Crystal	Symmetry	Theory	Average volume per atom [Å³ per atom]	experiment
LiAgCl2	Fd-3m	r²SCAN+rVV10	18.8	-
zirconium(II) iodide	P6_3/mmc	r²SCAN+D4	31.5	ZrI2 (P21/m): volume = 31.61 Å³/atom (diffraction)
CsNaY3(O2)F9	P1	r²SCAN+rVV10	15.1	-
double perovskite Sr2YIrO6	P2_1/c	r²SCAN	13.7	-
CsTa2RuTe3	P21/m	vdW-DF3-opt2	29.3	-
Rb8Ge4Sb4O3S13I4	P1	r²SCAN+rVV10	30.0	-
dicesium telluride	Pnma	r²SCAN+rVV10	48.6	-
KCu2VO4	Pmn2_1	HSE	18.4	-
BaCd(O2)2	P2_1/c	r²SCANh	14.9	-
dipotassium pentaselenide	P2_12_12_1	r²SCAN+rVV10	29.0	-
Pt2Ga	I4/mmm	r²SCAN	14.8	Pt2Ga (Pmma): volume = 14.74 Å³/atom (diffraction)
Ba2FeWO6	I4/mmm	r²SCAN+U	13.6	volume = 13.38 Å³/atom (diffraction)
Mg2Zr2WO6(BO3)2	C2	r²SCAN	10.7	-
HfSnSe4	P-3m1	HSE06+D3	24.2	-
RbLuF4	Pmma	r²SCAN	17.8	-
CdBeTe2	I-42d	r²SCAN+rVV10	27.8	-